CrSb2 (space group Pnnm) / r²SCAN+D3 (remark: D3 may have made this false) / longitudinal acoustic velocity (vL): 4.40 km s⁻¹ / speed of sound (shear): 2.62 km s⁻¹ / characteristic Debye temperature Θ: 302 K [expt.: Debye temperature 290 K (marcasite/loellingite type, 90 K, calorimetric, maximum of the temperature-dependent Debye temperature)]
Sm2Mn3Sb4S12 (space group C2/m) / MS2 / volume per atom: 21.6 A^3/atom [expt.: volume 22.05 Å³/atom (293 K, diffraction)]
MnP-type cobalt monophosphide / r²SCAN / effective isotropic shear modulus μ: 119 GPa / orientation-averaged Young's modulus: 298 GPa / ν (polycrystalline): 0.259 / elastic modulus C13: 124 GPa / elastic modulus C33: 347 GPa / elastic modulus C44: 110 GPa
helvite (Be3Mn4Si3O12S) / RPBE / elastic modulus C33: 152 GPa / elastic modulus C44: 51.8 GPa / elastic modulus C66: 51.8 GPa